DFT results

Sr2Cu2ZrS5 [C2/m] by r2SCAN+rVV10 → magnetic moment per atom 0.00 Bohr magnetons per atom
BaSrCeZrO6 [P2_1] by r²SCAN → B0 136 GPa
CaMgZnP2 [P3m1], (10-11)-oriented surface by r2SCAN+rVV10 → surface energy σ 0.74 J/m2
Li2SrSiTe4 [I-42m] by AMSET without the carriers' screening of phonons (r2SCAN's bands fitted to HSE06's, with spin-orbit coupling) → hole mobility at 600 K (AMSET) 15 cm²/(V s), peak thermoelectric power factor (PF) for holes calculated with AMSET at 600 K 3.3 μW/(cm K²), p-type Seebeck coefficient S (10¹⁹ cm⁻³, 600 K, AMSET) 302 μV/K, figure of merit zT at 600 K and optimal hole doping, using an assumed value of κl 0.17, hole mobility μh at 600 K along the second-highest-mobility axis (AMSET) 18 cm²/(V s), hole POP scattering rate at 600 K (undoped crystal) 212.3 per ps
DyNiZn [P-62m] by r²SCAN → average volume per atom 17.4 Å³ per atom
B3 AlSb by HSE06, on the structure from r2SCAN, of the electrons alone, at long wavelengths → HSE06 birefringence 0.000, n (HSE06) 3.163 [lab value: refractive index 3.3 (at 2000 nm, at 2 µm wavelength)]
NbFe3Ni12 [P4/mmm] by r²SCAN → formation energy from the elements -0.14 eV/atom
GaGeO3 [P-31m] by r²SCAN → B0 137 GPa